Formula & Symmetry & System & Theory & Remark & Computed band gap [eV] & experiment \\
\hline
As2 Mn1 Y1 & P4/nmm & - & RPBE & - & 0.00 & - \\
cubic GaN & - & (110)-oriented surface, 6.4 Å thick film & HSE06@PBE & - & 2.63 & bulk GaN (cubic, F-43m): band gap 3.3 eV \\
CoCuAl & - & (100) film, about 7 Å thick, with In for the outermost Al & DFT (PBE) & - & 0.00 & - \\
β-cristobalite SiO$_2$ & I$\bar{4}$2d & - & HSE06 hybrid DFT & - & 7.61 & SiO2 (phase not stated): band gap 9.0 eV (indirect) \\
cristobalite-type AlPO$_4$ & I$\bar{4}$ & (100)-oriented surface, 5.1 Å thick film & PBE0@PBE & - & 8.26 & bulk AlPO4 (phase not stated): optical gap 8.1 eV \\
I2 Nb1 O1 & C2 & - & DFT-LDA & doubtful & 0.51 & I2 Nb1 O1 (C2): optical gap 1.74 eV (nanostructure, 100 nm, optical absorption) \\
Sn3S2Se4 & Cm & sheet, 2 layers & r²SCAN+D3(BJ) & - & 0.99 & - \\
Si2 Ta1 Ti1 & - & slab model of the (100) surface, about 7 Å thick, orientation given in the ordered crystal's axes, with niobium in place of the outermost titanium & DFT (PBE) & - & 0.00 & - \\
monoclinic AlGaO$_3$ & - & - & GW (G₀W₀@PBE) & - & 5.28 & AlGaO3 (alloy, R-3c): band gap 6.45 eV (film, XPS energy-loss onset) \\
ordered Mg$_{0.25}$Zn$_{0.75}$S & P3m1 & (11$\bar{2}$0)-oriented surface, 5.7 Å thick film & DFT (PBEsol) & - & 2.87 & Mg0.25Zn0.75S (alloy, P63mc): band gap 3.95 eV (film, 300 K, optical transmission) \\
Pd1 Pt1 & P4/nmm & (100)-oriented surface, 4.1 Å thick film & DFT-LDA & - & 0.00 & - \\
Al1 As1 & - & (110)-oriented surface, 18.1 Å thick film & RPBE & - & 0.97 & bulk Al1 As1 (F-43m): band gap 2.16 eV \\
Sb2SeTe2 & R3m & sheet, 1 layer & HSE06@PBE & - & 1.18 & bulk Sb2SeTe2 (R-3m): band gap 0.34 eV (296 K, optical transmission) \\
MgCdZn3Se5 & R3m & (11-20) surface, 4.1 Å film & PBE+D3 & - & 2.70 & - \\
Mo3Co3Ge2Si2 & Pm & - & DFT (PBEsol) & - & 0.00 & - \\
Au1 Cd1 Sn2 & P$\bar{3}$m1 & - & DFT (PBE) & - & 0.00 & - \\
trigonal Te & P3121 & (0001) surface, 11.9 Å film & HSE06 hybrid DFT & - & 0.46 & bulk Te (P3221): band gap 0.33 eV \\
O8 Si2 Sn1 Zr1 & P1 & - & HSE06@PBE & - & 5.10 & - \\
Mo1 P2 & Cmc2$_1$ & - & DFT (PBEsol) & - & 0.00 & band gap 0 eV (orthorhombic Cmc21, metallic, no gap) \\
Cd1 F4 Sr1 & P4/mmm & - & HSE06@PBE & - & 6.14 & - \\
Li4Si3GeO10 & P1 & - & DFT-LDA & - & 4.59 & - \\
GeSb2Te4 & R3m & - & HSEsol & - & 0.39 & - \\
bismuthinite (Bi2S3) & Pnma & - & HSE06@PBE & - & 1.78 & band gap 1.3 eV (direct) \\
ordered Sn$_{0.5}$Ge$_{0.25}$Si$_{0.25}$ & C2 & - & WC & - & 0.00 & - \\